## Fe4Te3SeS4 [Cm]
mBEEF results
cell volume per atom: 16.9 Å3/atom

## PdNi4Fe3 [Cmmm]
EAM (force field) results
cell volume per atom: 11.8 Å3/atom

## NiCo3Mo4Ge4 [Pm]
r2SCAN meta-GGA results
cell volume per atom: 13.2 Å3/atom

## La5NO2Se2S2 [C2/m]
SevenNet-0 (machine-learned potential) results
cell volume per atom: 23.1 Å3/atom

## Ir2BaB2 [I4/mmm]
r2SCAN meta-GGA results
cell volume per atom: 17.8 Å3/atom

## CaIn2PbBr6 [R3]
HSE06 hybrid DFT results
cell volume per atom: 37.8 Å3/atom

## GaAlRu8TaZr5 [P2/m]
PET-OMat-S (machine-learned potential) results
cell volume per atom: 16.4 Å3/atom

## PdBa2O3 [Immm]
GGA-PBEsol results
cell volume per atom: 17.0 Å3/atom
measured: volume = 17.39 Å³/atom (diffraction)

## ZrY2As3 [I4/mmm]
PET-OMat-S (machine-learned potential) results
cell volume per atom: 23.1 Å3/atom

## indium gallium zinc oxide (InGaZnO4) [R3m]
SevenNet-l3i5 (machine-learned potential) results
cell volume per atom: 12.2 Å3/atom

## RhPS [P213]
HSE06 hybrid DFT results
cell volume per atom: 14.8 Å3/atom

## Zn2IrMg [Fmmm]
PET-OMAD-S (machine-learned potential) results
cell volume per atom: 14.2 Å3/atom

## CuAuBa2 [Fm-3m]
GGA-PBEsol results
cell volume per atom: 29.6 Å3/atom

## gallium monosulfide (GaS) [C2/m]
rev-vdW-DF2 results
cell volume per atom: 21.8 Å3/atom
measured: GaS (P63/mmc): volume = 21.57 Å³/atom (diffraction)

## Ca3SiO [Pm-3m]
MACE-MPA-0 (machine-learned potential) results
cell volume per atom: 21.7 Å3/atom
measured: Ca3SiO (Pnma): volume = 20.98 Å³/atom (diffraction)

## AlYC [Cmcm]
PET-OMAD-S (machine-learned potential) results
cell volume per atom: 15.9 Å3/atom

## MgBaSi [Pnma]
rMS-RPBEl results
cell volume per atom: 28.4 Å3/atom
measured: MgBaSi (P4/nmm): volume = 27.88 Å³/atom (diffraction)

## Cu7Ag2 [C2/m]
r2SCAN meta-GGA results
cell volume per atom: 12.8 Å3/atom

## Ga4PtPd3La3 [Imm2]
GGA-PBEsol results
cell volume per atom: 20.8 Å3/atom

## ZnTa2Ti2 [Fmmm]
r²SCAN+SOC results
cell volume per atom: 16.9 Å3/atom

## Zr8CN2 [C2/m]
GGA-PBEsol results
cell volume per atom: 17.4 Å3/atom

## Sc5SbP3Se [Cm]
r2SCAN meta-GGA results
cell volume per atom: 20.5 Å3/atom

## Zn2PtTa [P4mm]
GGA-PBEsol results
cell volume per atom: 14.7 Å3/atom

## Yb4Ni8Sn3Pb [P4/mmm]
GGA-PBEsol results
cell volume per atom: 16.7 Å3/atom

## NbNi3 [P63/mmc]
mBEEF results
cell volume per atom: 11.9 Å3/atom
measured: NbNi3 (Pmmn): volume = 12.32 Å³/atom (diffraction)

## Ag3RhSc4 [P4/mmm]
DFT-LDA results
cell volume per atom: 17.8 Å3/atom

## In2Rb2As2O [C2/m]
MACE-MPA-0 (machine-learned potential) results
cell volume per atom: 28.1 Å3/atom

## Al2InN3 [Cm]
GGA-PBEsol results
cell volume per atom: 12.0 Å3/atom

## Zn4Cu3Ag [R-3m]
DFT-LDA results
cell volume per atom: 12.8 Å3/atom

## ZnCo2Sc3 [P4/mmm]
GGA-PBEsol results
cell volume per atom: 15.7 Å3/atom

## Au2Nb5Zr [P-4m2]
r2SCAN meta-GGA results
cell volume per atom: 18.2 Å3/atom

## CuNi4CoW2 [P4/mmm]
GGA-PBEsol results
cell volume per atom: 11.7 Å3/atom